First-principles data

With r2SCAN meta-GGA, we obtain for ordered In0.25Al0.75Sb0.25As0.75 (P3m1, no. 156) (at the lattice parameters of GaAl3SbAs3) a calculated smallest direct gap of 0.977 eV.
With PBEsol0, we obtain for AsAuBaCa (F-43m, no. 216) a calculated smallest direct gap of 1.801 eV.
Experiment gives unstrained CSi (cubic, F-43m) a smallest direct gap of 6.0 eV (300 K). With HSE06 hybrid DFT, we obtain for wurtzite CSi (-4.5% [0001] uniaxial strain, lateral dimensions fixed) a calculated smallest direct gap of 4.822 eV.
When ZnSiP2 (I-42d) is measured, the smallest direct gap is 3.03 eV (80 K, thermoreflection). Calculations on chalcopyrite ZnSiP2 (I-42d) with M06-SX yield a calculated smallest direct gap of 1.988 eV.
With r2SCAN meta-GGA, we obtain for Ag3SbTe3 (R3c, no. 161) a calculated smallest direct gap of 1.138 eV.
Experimentally, unstrained LiO (P63/mmc) has an optical gap of 3.0 eV (powder, 295 K, UV/Vis diffuse reflectance). With DD-PBE0, we obtain for hexagonal LiO (P63/mmc) (+1.6% biaxial strain in the (10-10) plane) a calculated smallest direct gap of 5.741 eV.
With DFT-LDA, we obtain for AgBr2Li4N (R-3m, no. 166) (at the lattice parameters of NaLi4NBr2) a calculated smallest direct gap of 0.436 eV.
Experiment gives MgSe (zincblende, F-43m) a band gap of 4.0 eV. With HSE06+D3, we obtain for MgSe (P4/nmm, no. 129) a calculated smallest direct gap of 3.045 eV.
Calculations on Ge2O6Zr (P-31m, no. 162) (+6.75% shear deformation between [11-20] and [0001]) with HISS+SOC yield a calculated smallest direct gap of 6.193 eV.
With TASK, we obtain for ordered Ge0.3Si0.7 (Imm2, no. 44) (uniaxially strained by -0.5% along [010]) a calculated smallest direct gap of 0.839 eV.
With HSE06 hybrid DFT, we obtain for ordered GaP0.8Sb0.2 (Imm2, no. 44) a calculated smallest direct gap of 1.419 eV.
Calculations on Al2As2InP (Imm2, no. 44) (at 1 GPa) with TPSSh yield a calculated smallest direct gap of 2.420 eV.
In the lab, BP (F-43m) shows a smallest direct gap of 4.25 eV (film, photo- and electroreflectance). With HSE06 hybrid DFT, we obtain for wurtzite BP (P63mc, no. 186) (biaxially strained by +2.25% in the (11-20) plane) a calculated smallest direct gap of 3.326 eV, an energy relative to the unstrained cell of 16.66 meV/atom and a mean in-plane stress, positive in tension of 9.835 GPa.
Calculations on O2RbSc (P4/nmm, no. 129) (at 3 GPa) with LDA (VWN) yield a calculated smallest direct gap of 3.522 eV.
Calculations on half-Heusler RhSbZr (+1.5% equibiaxial strain in (110), other strain components zero) with HSE06 hybrid DFT yield a calculated smallest direct gap of 2.356 eV.
Calculations on Al2In2NP3 (Pmm2, no. 25) with rVV10 (remark: doubtful: the gap is so narrow that the bands may be crossed or inverted) yield a calculated smallest direct gap of 0.194 eV.
Calculations on AsCsZn (P-6m2, no. 187) with vdW-DF3-opt2 yield a calculated smallest direct gap of 0.352 eV.
With optPBE-vdW, we obtain for ClLuMoO4 (P-1, no. 2) (biaxially strained by +1% in the (001) plane) a calculated smallest direct gap of 3.008 eV.
With HSE06 hybrid DFT, we obtain for Al6InP7 (R3m, no. 160) a calculated smallest direct gap of 2.840 eV.
With PBEsol+D3, we obtain for ordered CsMgAs0.5Sb0.5 (P4mm, no. 99) a calculated smallest direct gap of 0.978 eV.
Calculations on ordered Sc0.5Al0.5N (R3m, no. 160) (at 6 GPa) with TPSS yield a calculated smallest direct gap of 3.143 eV.
Calculations on MgAl4As4Se (R3m) with M06-SX yield a calculated smallest direct gap of 2.605 eV.
With r2SCAN meta-GGA, we obtain for ordered NaMgP0.5As0.5 (P4mm, no. 99) a calculated smallest direct gap of 1.992 eV.
As measured, CdIn2Te4 (I-4) has a smallest direct gap of 1.25 eV. Calculations on CdIn2Te4 (I4/m, no. 87) with HSE06 hybrid DFT yield a calculated smallest direct gap of 1.322 eV.